Simulation summary

Formula & Space group & System & experiment & Method & Remark & Result \\
\hline
C49-TiSi₂ & - & - & TiSi2 (Cmcm): a = 3.55, b = 13.49, c = 3.55 Å (film, X-ray diffraction, on the paper's own axes) & PBEsol & - & length of lattice vector a 3.5151 Å; cell parameter along the b axis 13.3481 Å; unit-cell parameter c 3.5569 Å \\
AlN(0001) with θ(NH₂) = 0.75 and θ(NH₃) = 0.25 per top-layer Al atom & - & tetraisopropoxohafnium adsorbed, 1.00 nm² cell & - & transition-state theory on optB88-vdW//r²SCAN+rVV10 & not checked against measurements; crowded by its periodic images; the polar slab has an unscreened field & activation energy for molecular desorption from the Arrhenius equation at 250 °C 1.53 eV; log10 of the rate coefficient for molecular desorption in s⁻¹ at 150 °C 2.6; log10 of the rate coefficient for molecular desorption in s⁻¹ at 250 °C 6.1; log10 of the rate coefficient for molecular desorption in s⁻¹ at 350 °C 8.4; log10 of the rate coefficient for molecular desorption in s⁻¹ at 450 °C 10.1 \\
initially clean α-MoO₃(010) surface with 3.1 O atoms per nm² each replaced by 2 F & - & reaction O(surface) + 2 HF(g) → 2 F(surface) + H2O(g), 1.29 nm² cell & - & r²SCAN+rVV10 & not checked against measurements; a rebuilt layer, which a real surface needn't reach; the slab may be too thin & mean differential reaction energy over the range from zero to this coverage -0.41 eV; average reaction energy from 1.5 per nm² to this coverage -0.51 eV \\
HfSiO₄ in the amorphous state & - & one H2 molecule & - & r²SCAN+rVV10 & not checked against measurements; a learned potential made the glass & median lowest-site insertion energy E_ins (5 cells, free-gas reference, negative = bound) -0.16 eV; E_sol + ΔZPE (lowest-energy site, free-gas reference, negative if bound, median of 5 cells) -0.11 eV \\
gaseous W(NtBu)(NMe2)2⁺ & - & doublet, cation of: (tert-butylimido)bis(dimethylamido)tungsten & - & ωB97X-D3(BJ) & - & Hirshfeld charge of the tungsten atom 0.71 e; Hirshfeld partial charge of the tert-butylimido (NtBu) ligand 0.02 e; Hirshfeld charge per dimethylamido ligand 0.13 e; integrated spin density on the W atom (Hirshfeld partitioning) 1.05; NtBu spin population (Hirshfeld) -0.02; Hirshfeld spin on each dimethylamide ligand -0.01 \\
reaction Ta(CH3OH)N* → TaN* + CH3OH* on N-terminated ε-TaN(10-11) & - & - & - & rev-vdW-DF2 & this method puts whole depositions too far uphill & energy change of the surface reaction, each species adsorbed on its own -0.09 eV \\
pristine RuAl(110) & - & C atom (bonded to H, 2 C and Ru; C-C 1.44 to 1.46 Å, C-Ru 2.12 Å; one of 2 alike) of intact adsorbed Ru(EtCp)2, coverage 1.00 per nm² & - & PBEsol ΔSCF on r²SCAN+rVV10 geometries & its lab check passed, but had no case like this; partly dissociated, with a bond stretched by over 18%; at best metastable, as a reacted form is lower & C 1s core-level binding energy relative to EF (calibrated against one experimental peak) 284.27 eV \\
Co(EtCp)2 adsorbed on Al/Co-terminated CoAl(110) & - & - & - & rev-vdW-DF2 & this method missed its lab check & adsorption energy, with more negative values meaning stronger binding -1.73 eV; energy of formation from Co(s), CH₄(g) and H₂(g) 12.81 eV \\
ZrO₂ in the monoclinic P21/c phase, Y substituting on 6.25% of cation sites and F on 3.12% of anion sites & - & stress-free, one quasi-random Zr30Y2O62F2 cell & - & r²SCAN+rVV10 & not checked against measurements & relative energy (polar Pca2_1 phase = 0) -25.8 meV per formula unit \\
Ti segregated to the Σ11 (113)[11̄0] symmetric tilt GB in face-centred cubic Cu & - & substituting for Cu, 1.18 solute atoms per nm² & - & PBEsol + Landauer transport & the same calculation in r2SCAN missed its lab check on pure metals' clean boundaries; may not be converged & solute-induced increase in specific grain boundary resistance 0.205 fΩ m²; specific resistance 0.270 fΩ m²; mean electron reflectivity 23.5 %; specific Landauer conductance (per unit area) 0.8702 ×10¹⁵ S/m² \\
adsorbate-free Ir(111) & - & O atom (bonded to C) of intact adsorbed CO, coverage 0.98 per nm² & - & r²SCAN ΔSCF on r²SCAN+rVV10 geometries & - & O 1s core-level binding energy relative to EF (calibrated against one experimental peak) 532.08 eV \\
In-Ga-Zn oxide (amorphous, 1:3:6 metal atomic ratio) & - & Ga atom (with a share of the trapped electrons; neighbours O at 1.86, 1.91 and 1.95 Å; nearest metal In at 2.60 Å; 2.54 Å from the defect) at an O vacancy holding one H (charge -1; as H on metal; the missing O was bonded to 2 In, 1 Ga and 1 Zn; nearest metals In at 2.0 Å, Zn at 2.0 Å, Ga at 2.5 Å, In at 2.6 Å and Zn at 3.1 Å) & - & LAK ΔSCF on r²SCAN geometries & not checked against measurements; a learned potential made the glass; the structure isn't a minimum in HSE06; metals trap two of the electrons, and in HSE06 such forms are almost never as stable as charge +1; includes a lasting rearrangement of the glass; without the cell's charged background, about 0.2 eV higher per unit of positive charge & Ga 2p core-level shift (CLS) from the mean Ga binding energy in the pristine film -0.59 eV \\
slab model of the monoclinic ZrO₂ (010) surface (P21/c, free-standing, 6 cation layers) & - & with 2 × (O added as a peroxide) on each face per 27 Å² cell & - & r²SCAN+rVV10 & not checked against measurements; the k-mesh can miss a band edge & mean IE of the two faces 7.68 eV; electron affinity E_vac − EC (avg. of both sides) 4.19 eV; calculated energy gap (counting any surface states) 3.49 eV \\
Mo & Im3̄m & Na_{Mo} defect & - & optB86b-vdW on r²SCAN geometries & not checked against measurements & heat of solution of Na from bulk sodium 3.08 eV \\
In-Ga-Zn oxide (amorphous, 1:3:2 metal atomic ratio) & - & In atom (bonded to 5 O; 2.48 Å from the defect) at an O vacancy (charge 0; the missing O was bonded to 2 In, 1 Ga and 1 Zn; nearest metals In at 1.4 Å, Ga at 1.6 Å, In at 2.5 Å, Zn at 2.6 Å and Ga at 3.7 Å) & - & r²SCAN & such values missed their lab check, which had only other elements; a learned potential made the glass & ¹¹⁵In quadrupolar coupling constant C_Q 407 MHz; asymmetry parameter of the nuclear quadrupole interaction 0.85 \\
hexagonal close-packed Sr & - & r2SCAN structure & - & LAK & - & average carrier speed at the Fermi level 4.84 ×10⁵ m/s \\
the reaction RuO(Cp)* → RuO* + (Cp)* on Ru(10-15) & - & - & - & harmonic transition-state theory on rev-vdW-DF2 & this method missed its lab check on barriers; the barrier may be too low, as DFT didn't follow the whole path & log₁₀ of the forward rate constant kf (s⁻¹) at 200 °C 10.0; log₁₀ of the forward rate constant kf (s⁻¹) at 300 °C 10.6; log₁₀ of the forward rate constant kf (s⁻¹) at 400 °C 10.9; log10 of the reverse rate constant in s⁻¹ at 300 °C, per site at unit coverages 6.7 \\
zinc- and silicon-codoped wurtzite Al₀.₆₇Sc₀.₃₃N, with 8.33% and 8.33% of cation sites occupied, respectively & - & stress-free, one quasi-random Al24Sc16Si4Zn4N48 cell & - & HSE06 & - & longitudinal acoustic velocity along c (open circuit) 8.45 km/s \\
α-cristobalite SiO2(101) with 4.9 single silanols per nm² & - & reaction O-AlMe(OiPr)* + NH3 → O-Al(NH2)(OiPr)* + CH4 (co-reactant's ligand exchange; following O-H* + AlMe2(OiPr) → O-AlMe(OiPr)* + CH4; the grafted Al is bonded to one O and one OH of the surface), 1.63 nm² cell & - & ωB97M-V//r²SCAN+rVV10 with a CCSD(T) cluster correction & not checked against measurements & E_ads before reaction (negative = bound) -0.81 eV; energy of the separated products relative to the separated reactants -0.68 eV; E_rxn with the gaseous product still adsorbed, relative to the separated reactants -0.85 eV; E_des of the gaseous product 0.17 eV \\
amorphous In-Ga oxide (In:Ga = 3:1) & - & O atom (bonded to 4 In; 2.63 Å from the defect) at an O vacancy (charge +2; the missing O was bonded to 2 In and 2 Ga; nearest metals In at 2.2 Å, Ga at 2.4 Å, In at 2.5 Å, Ga at 2.6 Å and Ga at 3.4 Å) & - & LAK on r²SCAN geometries & such values missed their lab check; a learned potential made the glass; includes a lasting rearrangement of the glass & ¹⁷O NMR quadrupolar coupling parameter C_Q -1.44 MHz \\
In-Ga-Zn oxide (amorphous, 2:2:1 metal atomic ratio) & - & In atom (bonded to 5 O; 2.42 Å from the defect) at interstitial H (charge +1; as a hydroxyl; nearest metals Zn at 2.4 Å, In at 2.4 Å, Zn at 2.6 Å, Ga at 2.7 Å and Zn at 2.9 Å) & - & r²SCAN & not checked against measurements; a learned potential made the glass; without the cell's charged background, about 0.2 eV higher per unit of positive charge; with the core hole its sign may differ & initial-state In 1s core-level binding energy shift relative to the In average in the defect-free film 0.58 eV; initial-state indium 1s core-electron binding energy minus that of the same atom without the defect 0.18 eV \\
H interstitial near the interface between HfO₂/SiO₂ and Si₀.₅Ge₀.₅(001) strained to Si & - & 0.3 Å into the Si0.5Ge0.5 from interface 1, the upper (001) face of Si0.5Ge0.5 against SiO2, bonded to 1 Ge + 1 Si at charge +1, bonded to 1 Si at charge -1 & - & HISS & one site in one model; the same calculation in HSE06 missed its lab check & +1/-1 trap level above the Si₀.₅Ge₀.₅ valence band edge 0.50 eV \\
reaction CF₃OCHF₂(g) + e⁻ → CHF₂OCF₂⁻(g) + F(g) & - & parent molecule: difluoromethyl trifluoromethyl ether & - & CCSD(T)//ωB97X-D3(BJ) & not checked against measurements & thermochemical threshold at 0 K 3.32 eV \\
β-Si₃N₄ (0001) surface with NH₂ and NH densities of 6.0 and 6.0 nm⁻², respectively & - & reaction N-H* + SiH3(NSi2H6) → N-SiH2(NSi2H6)* + H2 (first ligand exchange), 1.50 nm² cell & - & RPBE//r²SCAN+rVV10 & not checked against measurements; includes a rearrangement after desorption & E_des of the gaseous product -0.20 eV \\